Cs2Pt3S4 (Fmmm)
functional: optB88-vdW
atomic volume: 27.1 Å³ per atom
measured: volume = 26.22 Å³/atom (diffraction)

ilmenite CdSnO3 (R-3)
functional: PET-OMAD-S (machine-learned potential)
atomic volume: 13.0 Å³ per atom

ordered Ga0.5In0.5As0.375P0.125Sb0.5 (P3m1)
functional: PBE
atomic volume: 29.4 Å³ per atom

Sn3PtSe4S4 (C2/m)
functional: PET-OMat-S (machine-learned potential)
atomic volume: 25.4 Å³ per atom

MgCd5O6 (C2)
functional: PBEsol
atomic volume: 15.5 Å³ per atom

CdZnNbVO7 (P1)
functional: PBE
atomic volume: 14.6 Å³ per atom

Hf3WO8 (P-4m2)
functional: r²SCAN+D3(BJ)
atomic volume: 10.7 Å³ per atom

Ruddlesden-Popper rubidium tetrachlorocadmate
functional: PBEsol
atomic volume: 30.7 Å³ per atom